With vdW-DF3-opt1, we obtain for V<sub>2</sub>RhPd<sub>2</sub> (I4/mmm) an electronic DOS in a window of about ±0.2 eV centered on the Fermi energy of 0.762 states/eV per atom.
Experimentally, HfSiO4 (I41/amd) has a = 6.571, c = 5.972 Å (zircon-type tetragonal, ceramic, 300 K, X-ray diffraction) and a density of 6.97 g/cm³ (hafnon (zircon type)). Calculations on hafnon (HfSiO<sub>4</sub>) with GGA-PBEsol yield an a of 6.561 Å, a c lattice constant of 5.961 Å, a crystal density of 7.003 g/cm^3, a mean nearest-neighbor separation of 1.710 Å and a mean interatomic distance between silicon and its 4 nearest neighbouring atoms of 1.632 Å.